Simulation summary

| Compound | Space group | System | Method | Result | experiment |
|---|---|---|---|---|---|
| CdZnS2 | P-4m2 | - | PBEsol | bulk modulus 70 GPa | - |
| zinc blende ZnS | F-43m, #216 | under 5 GPa | PBEsol | Poisson's ratio (Hill average) 0.349; longitudinal speed of sound in a polycrystal 5.722 km/s; transverse speed of sound in a polycrystal 2.756 km/s; elastic Debye temperature 350.7 K | ZnS (F-43m) at ambient pressure: transverse speed of sound = 2.78 km/s (from the shear modulus and density); ZnS (sphalerite, F-43m) at ambient pressure: Poisson's ratio = 0.29 (CVD material), longitudinal speed of sound = 5.38 km/s (isotropic polycrystal average); ZnS (zincblende, F-43m) at ambient pressure: Debye temperature = 315 K |
| ordered Ge0.25Si0.75 | Fmm2, #42 | - | Tersoff (force field) | volume 21.9 Å³ per atom | - |
| ordered Rb0.25Li0.75I | Pm-3m, #221 | - | PBEsol | formation energy -1.29 eV per atom | - |
| L10 CuNi | - | - | PBEsol | density 9.419 g/cm³; mean distance to the nearest neighbour 2.466 Å; lattice constant a 2.466 Å; lattice constant c 3.545 Å; mean distance from the Ni site to its 12 nearest neighbours 2.479 Å | - |
| MgZnSe2 | R3m | - | PBE | hole mass (harmonic mean over directions) 0.321 m_e | - |
| δ-AlHO2 | Pmn21, #31 | biaxial ε∥ = +3%, (001) plane | PBE | volume 7.6 Å³ per atom | unstrained AlHO2 (Pmn21): volume = 7.05 Å³/atom (diffraction) |
| TaW2Nb | F-43m | - | PBE+SOC | computed band gap 0.00 eV | - |
| Ni3O2Sn2 | R-3m, #166 | - | PBEsol | volume 14.3 Å³ per atom | - |
| AlBNP | R3m | +3% shear strain between [1-100] and [0001] | PBE+D3(BJ) | bulk modulus 172 GPa | - |
| Ge3Nb | I4/mmm, #139 | in the unit cell of NbGa3 | PBEsol | resistivity times mean free path, ρλ (in the basal plane) 7.634 10⁻¹⁶ Ω m²; resistivity times mean free path, ρλ (along c) 7.011 10⁻¹⁶ Ω m² | - |
| rock-salt NaBr | Fm-3m | at 2 GPa | HSE06 | computed band gap 5.57 eV | NaBr (NaCl structure, Fm-3m) at ambient pressure: band gap = 7.5 eV |
| Mo2TaTi | Fm-3m, #225 | - | PBEsol | electron-phonon coupling constant λ 0.694; electrons' mean free path at 300 K 4.847 nm | - |
| LaPb3 | Pm-3m, #221 | under 4 GPa | PBEsol | density of states within about 0.2 eV of the Fermi level 0.641 states/eV per atom; shear modulus (Hill average) 31.33 GPa; Young's modulus (Hill average) 82.27 GPa; elastic constant C11 100.0 GPa; elastic constant C12 59.93 GPa; elastic constant C44 42.26 GPa | - |
| L12 HfIr3 | - | biaxial ε∥ = +2.4%, (001) plane | PBEsol | resistivity times mean free path, ρλ (in the basal plane) 8.257 10⁻¹⁶ Ω m²; resistivity times mean free path, ρλ (along c) 7.344 10⁻¹⁶ Ω m²; energy relative to the unstrained cell 22.55 meV/atom; mean in-plane stress, positive in tension 9.878 GPa | - |
| rock salt tantalum carbide | Fm-3m, #225 | - | r2SCAN | phonon-limited resistivity at 300 K 19.8 μΩ cm | resistivity = 30 μΩ cm (NaCl type) |